Formula & Symmetry & Case & measured & Functional & Remark & Result \\
\hline
Ni5GaAs & P4/mmm & - & - & r2SCAN meta-GGA & - & DOS within ~0.4 eV of E$_F$ 0.426 states/eV per atom \\
Pb$_2$Bi$_2$AsPO$_{10}$ & P1 & - & - & MACE-MPA-0 (machine-learned potential) & - & E$_{form}$ -1.7 eV per atom \\
Mg$_2$YAg & F$\bar{4}$3m & (110) surface, film 9.9 angstroms in thickness & - & HSE06 hybrid DFT & doubtful: it includes the strain energy of another functional's geometry & γ$_{surf}$ 0.9 J/m^2 \\
Hf$_2$CrN$_3$ & Immm & - & - & WC & - & DOS within ~0.2 eV of E$_F$ 0.299 states/eV per atom; DOS spin polarization near E$_F$ -24.42 %; maximum site-projected spin moment 2.279 μB \\
Sr$_2$Cu & C2/m & - & - & HSE06 hybrid DFT & - & DOS within ~0.2 eV of E$_F$ 0.647 states/eV per atom \\
HfZrTi$_3$N$_5$ & I4mm & C atom occupying a N lattice site (CN) (next to 1 Hf, 4 Ti and 1 Zr), 20% C-doped & - & r2SCAN meta-GGA & - & DOS within ~0.4 eV of E$_F$ 0.360 states/eV per atom \\
Na$_2$LaSbTeS$_3$ & Pm & - & - & r2SCAN meta-GGA & - & D$_{calc}$ 4.160 g/cm3; average nearest-neighbour interatomic distance 2.819 Å; cell parameter a 7.322 Å; lattice constant b 4.198 Å; cell length c 7.393 Å; angle β between the conventional lattice vectors a and c 111.3 degrees \\
ScCoNiGe$_2$ & I$\bar{4}$m2 & - & - & DFT-LDA & - & DOS within ~0.2 eV of E$_F$ 0.963 states/eV per atom; maximum site-projected spin moment 0.000 μB \\
Ag2CdSiS4 & Pmn21 & Sb substituting for Cd, 1 in 4 & undoped Ag2CdSiS4 (Pmn21): band gap = 2.56 eV (powder, diffuse reflectance) & HISS & - & calculated widest DOS gap near the Fermi level E$_F$ 1.574 eV; calculated HOMO-LUMO energy gap ΔE$_{HL}$ 1.574 eV; net magnetic moment of the simulation cell (spin only) 1 μB; maximum site-projected spin moment 0.333 μB \\
ZrSnS$_3$Te & P3m1 & neutral vacancy on the S sublattice (VS) (site 2 of 3), 24 atoms per supercell & - & HSE12 & - & DOS within ~0.4 eV of E$_F$ 0.090 states/eV per atom \\
TiPdIn & P$\bar{6}$2m & (10$\bar{1}$0) surface, film 4.4 angstroms in thickness & - & r2SCAN meta-GGA & doubtful & work function Φ 4.3 eV \\
Ni2CuAl2 & R3m & (11-20) surface, 6.7 Å film & - & HSE03 & - & DOS within ~0.2 eV of E$_F$ 0.426 states/eV per atom \\
Mn$_4$FeNi$_5$ & P4/mmm & - & - & PET-OMat-S (machine-learned potential) & - & C$_{44}$ 102.9 GPa; Poisson's ratio (Voigt–Reuss–Hill average) 0.355; longitudinal acoustic velocity (polycrystalline average) 5.234 km/s; polycrystalline transverse sound velocity 2.480 km/s; θ$_D$^el 362.0 K \\
BaH$_4$O$_3$ & Pmc2$_1$ & neutral vacancy on the H sublattice (VH) (site 3 of 3), 32 atoms per supercell & - & HSE06 hybrid DFT & - & calculated widest DOS gap near the Fermi level E$_F$ 3.145 eV; calculated HOMO-LUMO energy gap ΔE$_{HL}$ 3.145 eV; net magnetic moment of the simulation cell (spin only) 1 μB; maximum site-projected spin moment 0.333 μB \\
CaH4O2BrCl & Cm & - & - & GGA-PBEsol & - & E$_{form}$ -1.5 eV per atom \\
Cd$_2$Hg$_3$STe$_4$ & Cm & (010) surface, film 9.0 angstroms in thickness & - & HSE06 hybrid DFT & - & calculated minimum direct band gap 1.697 eV \\
Y3Sc2AlN6 & C2/m & (010) surface, 14.7 Å film & - & SG4 & - & E$_{vac}$ − E$_{CBM}$ 2.4 eV \\
CaIrNi & C2/m & neutral vacancy on the Ni sublattice (VNi), 36 atoms per supercell & - & r2SCAN meta-GGA & - & mean outward displacement of first-shell atoms from the defect site 0.070 Å; maximum host-atom displacement 0.140 Å \\
TiTa$_2$VSi$_8$ & C2 & neutral vacancy on the Si sublattice ($\mathrm{v_{Si}}$) (next to 4 Si, 2 Ta and 2 V), 36 atoms per supercell, pure elements as reference & - & r2SCAN meta-GGA & - & defect formation enthalpy ΔH$_f$ -0.1 eV \\
Ca4Ag3Bi8 & P-4m2 & - & - & GGA-PBEsol & - & DOS within ~0.4 eV of E$_F$ 0.570 states/eV per atom \\
SrRh$_2$Sn$_2$ & P4/nmm & (100) surface, film 6.8 angstroms in thickness & - & optB88-vdW & - & calculated energy band gap 0.0 eV \\
MnFe$_2$Ni & P3m1 & (11$\bar{2}$0) surface, film 3.7 angstroms in thickness & - & r2SCAN meta-GGA & doubtful: the cells may differ in a second way, such as a distortion that only some of them made, so their differences needn't come from the stated change & γ$_{surf}$ 1.9 J/m^2 \\
ScIrRh$_6$ & Fm$\bar{3}$m & Zr atom occupying a Sc lattice site (ZrSc), 1 out of 4 & - & r2SCAN meta-GGA & - & DOS within ~0.4 eV of E$_F$ 0.874 states/eV per atom \\
InAl3P2Sb2 & P3m1 & (11-20) surface, 8.3 Å film & - & HISS+SOC & - & E$_{vac}$ − E$_{CBM}$ 3.6 eV \\
K2NiF4-type Ba$_2$SnO$_4$ & - & Na atom occupying a Sn lattice site (NaSn), 1 out of 5 & - & DD-PBE0 & - & calculated widest DOS gap near the Fermi level E$_F$ 2.966 eV; calculated HOMO-LUMO energy gap ΔE$_{HL}$ 0.000 eV; net magnetic moment of the simulation cell (spin only) 3 μB \\
BiSb$_5$Te$_9$ & P3m1 & neutral Bi-on-Sb antisite (BiSb) (site 1 of 5), 45 atoms per supercell & - & rVV10 & - & calculated HOMO-LUMO energy gap ΔE$_{HL}$ 0.000 eV \\
Hf2RuGe2 & P4/mbm & (100) surface, 12.8 Å film & - & GGA-PBEsol & - & DOS within ~0.2 eV of E$_F$ 0.581 states/eV per atom \\
Ba$_2$GaSe & Cmcm & (001) surface, film 9.1 angstroms in thickness & - & r2SCAN meta-GGA & - & work function Φ 2.1 eV \\
LaSnSe & P4/nmm & (100) surface, 16.7 Å film & - & LDA (VWN) & doubtful: it includes the strain energy of another functional's geometry & γ$_{surf}$ 1.0 J/m^2 \\
NbRh$_3$In$_2$ & P4/mmm & - & - & TM & - & volume per atom 16 Å3/atom \\
BaPtTe & Cmcm & - & - & GGA-PBEsol & - & volume per atom 28 Å3/atom \\
Mg2Sc6C & Fm-3m & neutral N interstitial, 36-atom cell & - & r2SCAN meta-GGA & doubtful: the average over energy may be far from the value at the Fermi level itself, and can even change the other way & DOS within ~0.4 eV of E$_F$ 0.915 states/eV per atom \\